Simulation summary

At the PBEsol level, tantalum arsenide [P6₃/mmc, #194] shows a V/N of 17.0 Å3/atom.

At the PBEsol level, Sr₂RuNbO₆ [I4/m, #87] shows a V/N of 12.3 Å3/atom.

At the EAM (force field) level, CoCuAl₂ [Pmn2₁, #31] (remark: doubtful: it relaxed to a cell whose proportions differ from the given one's by over 8%) shows a V/N of 14.0 Å3/atom.

According to SevenNet-0 (machine-learned potential), TiMoCo2Si2 [Pmn21] has a V/N of 12.8 Å3/atom.

According to PBEsol+D3(BJ), Cs3KBr2I2 [R-3m] has a V/N of 44.7 Å3/atom.

At the r2SCAN level, SnPb₂SiCGe₃ [Amm2, #38] shows a V/N of 24.7 Å3/atom.

At the PBE level, InAlGa₂O₆ [R3, #146] shows a V/N of 10.5 Å3/atom.

According to r2SCAN, Sn₂GeC [P4̄m2, #115] has a V/N of 21.9 Å3/atom.

In the lab, BaTiO3 (Amm2) shows a volume of 12.85 Å³/atom (diffraction). At the revPBE level, orthorhombic perovskite BTO shows a V/N of 13.9 Å3/atom.

As measured, ZnO (P63mc) has a volume of 11.80 Å³/atom (diffraction). At the PET-OMAD-S (machine-learned potential) level, zincite (zinc oxide) shows a V/N of 11.8 Å3/atom.

At the PBEsol level, TiIrO₄ [Cmmm, #65] shows a V/N of 10.5 Å3/atom.

According to PBEsol, CsRbSnI6 [F-43m] has a V/N of 42.2 Å3/atom.

According to PBE, Li₈H₆O₆BrCl [Pm, #6] has a V/N of 11.9 Å3/atom.

Experiment gives Na2SeO4 (Fddd) a volume of 13.94 Å³/atom (diffraction). At the PBEsol level, sodium selenate [Fddd, #70] shows a V/N of 14.0 Å3/atom.

According to PBE, WMoN2 [I4mm] has a V/N of 12.1 Å3/atom.

According to vdW-DF2, Ga₂Al₃As₅ [Imm2, #44] has a V/N of 25.5 Å3/atom.

According to PET-OMat-S (machine-learned potential), Pt₂S₂SeTe [Cm, #8] (remark: doubtful: it relaxed to a cell whose proportions differ from the given one's by over 8%) has a V/N of 22.0 Å3/atom.

At the MACE-MPA-0+D3(BJ) (machine-learned potential) level, ScAlN₂ [R3̄m, #166] shows a V/N of 9.7 Å3/atom.

According to SevenNet-0 (machine-learned potential), CdHg2Te3 [Imm2] has a V/N of 36.8 Å3/atom.

At the PET-MAD-S 1.6 (machine-learned potential) level, CdZnSe₂ [P3m1, #156] shows a V/N of 25.7 Å3/atom.

Experimentally, YB2 (P6/mmm) has a volume of 11.98 Å³/atom (diffraction). According to SevenNet-0 (machine-learned potential), AlB2-type yttrium diboride has a V/N of 12.2 Å3/atom.

At the PBE+D4 level, GaAl₂As₃ [Imm2, #44] shows a V/N of 22.9 Å3/atom.

According to PET-OMAD-S (machine-learned potential), CuAl3 [P-3m1] has a V/N of 14.7 Å3/atom.

At the PBEsol level, YNbV₅Sn₆ [Cmm2, #35] shows a V/N of 18.7 Å3/atom.